First-principles data

| Formula | Symmetry | Functional | Enthalpy of formation [eV per atom] | lab value |
|---|---|---|---|---|
| LaFeNiAs2 | I-4m2, tetragonal | DFT (r2SCAN) | -0.81 | - |
| Gd3TlC | Pm-3m, cubic | DFT (r2SCAN) | -0.50 | - |
| GdOF (gadolinium oxyfluoride) | P6_3/m, hexagonal | DFT (r2SCAN) | -3.92 | GdOF (R-3m): formation enthalpy -1201 kJ/mol (powder, 298 K, oxide melt drop solution calorimetry) |
| CaNi5 | P63mc | DFT (r2SCAN) | 0.08 | - |
| La4Cu2O4S3 | I4/mmm, tetragonal | r2SCAN+rVV10 | -2.73 | - |
| GaBS3 | Cc, monoclinic | r2SCANh | -0.59 | - |
| Li2Ca2La2Te5 | Imm2 | DFT (PBE) | -1.39 | - |
| YZn2 | Imma, orthorhombic | DFT (r2SCAN) | -0.45 | formation enthalpy -143.8 kJ/mol (powder, 298 K, zinc vapour pressure by dew point) |
| Be11C4N2 | P3m1, trigonal | r2SCAN+rVV10 | -0.52 | - |
| brownmillerite Sr2Co2O5 | Ima2, orthorhombic | r2SCAN+U | -2.08 | - |
| NdSb | Fm-3m | r2SCAN+rVV10 | -1.45 | formation enthalpy -58.8 kcal/mol (NaCl type) |
| RbOH | P212121 | DFT (r2SCAN) | -1.41 | RbOH (orthorhombic): formation enthalpy -413 kJ/mol (298 K) |
| TlUS3 | R-3, rhombohedral | r2SCAN+rVV10 | -1.21 | - |
| Na3AlP2 | Ibam, orthorhombic | r2SCANh | -0.67 | - |
| Cu3B4S8 | P-4, tetragonal | DFT (PBE) | -0.34 | - |
| CaNpAl4 | F-43m | DFT (r2SCAN) | -0.34 | - |
| thortveitite-type chromium(II) diphosphate | - | r2SCAN+rVV10 | -2.28 | - |
| Tb2Pd2Pb | P4/mbm, tetragonal | DFT (PBE) | -0.83 | - |
| RbMn2P2H | C2/m, monoclinic | DFT (r2SCAN) | -0.58 | - |
| Eu2GdO2Cl3 | C2/m, monoclinic | DFT (PBE) | -2.73 | - |
| Co2BeB2 | P4/mbm, tetragonal | DFT (r2SCAN) | -0.28 | - |
| BaTiSe2S | Cmc21 | r2SCAN+rVV10 | -1.84 | - |
| ReOs6 | P6_3/m, hexagonal | DFT (r2SCAN) | -0.05 | - |
| Li5Fe3Si2O10 | P-1, triclinic | r2SCAN+U | -2.27 | - |
| CaHg4F10 | R-3m | r2SCAN+rVV10 | -2.18 | - |
| CaRhGe | P4/nmm | DFT (r2SCAN) | -0.82 | - |
| Li4Ga3H12(BH4) | Cm, monoclinic | DFT (r2SCAN) | -0.18 | - |
| K2MgCoF6 | P4/mmm | r2SCAN+U | -3.14 | - |
| CsCuF4 | P4/mmm | DFT (r2SCAN) | -2.20 | - |
| KScS2 | R-3m | r2SCAN+rVV10 | -2.06 | - |
| GeH4 (germanium tetrahydride) | P2_12_12_1, orthorhombic | r2SCAN+rVV10 | 0.10 | - |
| ScNi5 | P6/mmm, hexagonal | DFT (r2SCAN) | -0.26 | - |